ilmenite-type CdSnO3, -1.5% uniaxial strain parallel to [11-20] by DD-r2SCANH -> calculated band gap 3.77 eV; vs experiment: unstrained CdSnO3 (ilmenite, R-3): band gap 3.07 eV
Co2NiAl3 [P4/mmm] by HSE06 hybrid DFT -> calculated band gap 0.00 eV
Cs2CdS2 [Ibam] by r2SCAN meta-GGA -> calculated band gap 2.83 eV
Ba2CaB2Se5S [P1] by DFT (PBEsol) -> calculated band gap 1.64 eV
TaWV2C4 [P2/m] by HSE06 hybrid DFT -> calculated band gap 0.00 eV
Mo2Ru3Ni [P-6m2], shear strain of +4.5% between the [11-20] and [1-100] directions by DFT (PBEsol) -> calculated band gap 0.00 eV
ScCuS2 [R3m] by DD-PBE0+SOC -> calculated band gap 1.30 eV; vs experiment: ScCuS2 (P3m1): band gap 2.05 eV (powder, diffuse reflection spectroscopy)
BaHfIrAl [F-43m] by HSE06 hybrid DFT (remark: doubtful: two programs disagree under PBEsol) -> calculated band gap 0.51 eV
Cs2NaAlCl6 [Fm-3m] by DFT-LDA -> calculated band gap 3.82 eV
CuAlCl4 [I-4] by PBEsol+D3 -> calculated band gap 2.41 eV; vs experiment: CuAlCl4 (P-42c): optical gap 4.3 eV (powder, diffuse reflectance edge)
TaSi [P-6m2], at the lattice parameters of TaAs by HSE06 hybrid DFT -> calculated band gap 0.00 eV
LaPdPb [P63mc] by r2SCAN meta-GGA -> calculated band gap 0.00 eV
Zn2GeSiN4 [I-4], -2% (001) biaxial strain by HSE06 hybrid DFT -> calculated band gap 4.19 eV
Au3Ga2B [Pmm2], on the lattice of Ir3Ga2B by HSE06 hybrid DFT -> calculated band gap 0.00 eV
Ti3Sn [Pm-3m], +1% uniaxial strain parallel to [111] by HSEsol -> calculated band gap 0.00 eV
Cs2NaInH6 [Fm-3m], at 4.5 GPa by GW (G0W0 from HSE06) -> calculated band gap 3.63 eV
KRb2Ag3Sb2 [R-3m] by DSH -> calculated band gap 2.13 eV
Hf4ZrRh [P4/mmm] by HISS -> calculated band gap 0.00 eV
Ba2LuPO6 [Fm-3m], +1.6% (001) biaxial strain by r2SCAN meta-GGA -> calculated band gap 4.96 eV
CdI2-type GeI2 [P-3m1], +1.5% (0001) biaxial strain by HISS -> calculated band gap 2.82 eV; vs experiment: unstrained GeI2 (P-3m1): band gap 2.59 eV (optical measurement)
LiTaSe2 [P-6m2] by r2SCAN meta-GGA -> calculated band gap 0.70 eV
Rb2Cd2SnTe4 [C2/m], at the lattice parameters of Cs2Cd2SnTe4 by HSE06 hybrid DFT -> calculated band gap 1.59 eV
Ba2Co3S5 [Cmmm] by HSE06 hybrid DFT (remark: not the ground state) -> calculated band gap 0.00 eV
GeO2 [Pna21], -1% uniaxial strain parallel to [100] by r2SCAN+rVV10 -> calculated band gap 4.37 eV; vs experiment: unstrained GeO2 (rutile, P42/mnm): band gap 4.68 eV (10 K, optical absorption)
CdPb2S3 [Immm], -0.8% biaxial strain in the (001) plane by HSE06 hybrid DFT -> calculated band gap 1.10 eV
MgHg4S4Se [R3m], +1.6% biaxial strain in the (0001) plane, other dimensions held by HSE06 hybrid DFT -> calculated band gap 0.71 eV
La2Zn2PSbO2 [P4mm] by HSE06 hybrid DFT -> calculated band gap 0.86 eV
Nb2Si [I4/mcm] by optB86b-vdW -> calculated band gap 0.00 eV
BiAlO3 [Cm], at the lattice parameters of BiGaO3 by r2SCAN meta-GGA -> calculated band gap 2.82 eV
ZrS2 [P63mc] by HSEsol -> calculated band gap 1.71 eV; vs experiment: ZrS2 (phase not stated): band gap 1.68 eV (indirect)
SrCaPt2Cd [Imm2] by DFT (PBEsol) -> calculated band gap 0.00 eV
Cu2ZnSiS2Se2 [Fmm2] by MVS -> calculated band gap 1.71 eV